Simulation summary

| crystal | symmetry | case | method | elastic Debye temperature [K] | experiment |
|---|---|---|---|---|---|
| dhcp gold | - | - | r2SCAN meta-GGA | 136.6 | Au (phase not stated): Debye temperature = 165 K (low temperature limit) |
| MoSi2Zr | R-3m | same cell size and shape as ZrTaSi2 | DFT (PBEsol) | 350.6 | - |
| NbSiTa | P3m1 | - | DFT (PBEsol) | 260.1 | - |
| fergusonite LaNbO4 | C2/c | at 4 GPa | DFT (PBEsol) | 447.3 | - |
| Mo2Nb | I4/mmm | - | r2SCAN meta-GGA | 427.3 | - |
| CoAs | P63/mmc | - | DFT (PBEsol) | 442.5 | CoAs (orthorhombic MnP-type, Pnma): Debye temperature = 397 K (single crystal, calorimetric, heat capacity) |
| TiNbRu2 | P4/mmm | - | DFT (PBEsol) | 417.7 | - |
| hexagonal Li3P | P63/mmc | - | DFT (PBEsol) | 659.9 | - |
| Al2AsP | P3m1 | - | DFT (PBEsol) | 435.9 | - |
| NaSe2Y | R-3m | - | DFT (PBEsol) | 275.0 | - |
| Co2IrTa | P4/mmm | - | DFT (PBEsol) | 456.9 | - |
| baddeleyite-type titanium dioxide | - | - | DFT (PBEsol) | 735.8 | TiO2 (phase not stated): Debye temperature = 781 K (298 K, from elastic constants, sound velocities) |
| B2PSb | R3m | +3% uniaxial strain parallel to [0001] | DFT (PBEsol) | 620.2 | - |
| C2TiV | P4/mmm | - | r2SCAN meta-GGA | 988.4 | - |
| HfN4Zr3 | Cmmm | - | r2SCAN meta-GGA | 612.8 | - |
| N2TaTi | P-6m2 | - | DFT (PBEsol) | 631.1 | - |
| Al2InN3 | I-4m2 | - | DFT (PBEsol) | 616.5 | - |
| AlBAs2 | P-4m2 | - | DFT (PBEsol) | 476.3 | - |
| H4K3Na | Pm-3m | - | DFT (PBEsol) | 348.5 | - |
| AsSb3Sn4 | Pm-3m | - | PET-OMAD-S (machine-learned potential) | 216.0 | - |
| BPS4 (boron thiophosphate) | I-4 | - | DFT (PBEsol) | 415.4 | - |
| hcp Re | P63/mmc | - | DFT (PBEsol) | 406.6 | Debye temperature = 430 K (low-temperature value) |
| MgSe2Zn | R3m | - | DFT (PBEsol) | 250.5 | - |
| B3N2P | Imm2 | - | PET-OMAD-S (machine-learned potential) | 1338 | - |
| Al4Ba | Fmmm | - | PET-OMAD-S (machine-learned potential) | 316.9 | - |
| NbTa | Pm-3m | - | r2SCAN meta-GGA | 253.7 | NbTa (alloy, Im-3m): Debye temperature = 260 K (calorimetric, low-temperature specific heat) |
| D022 tantalum trialuminide | I4/mmm | - | DFT (PBEsol) | 520.9 | - |
| C2HfSi | P3m1 | - | rSCAN | 438.5 | - |
| Al3Cu | P4/mmm | - | DFT (PBEsol) | 487.2 | - |
| B2 CuSc | - | - | DFT (PBE) | 361.1 | - |
| LaAuGa | P63/mmc | - | r²SCAN+D3(BJ)-ATM | 234.1 | - |
| TaMoN | R3m | - | DFT (PBEsol) | 368.9 | - |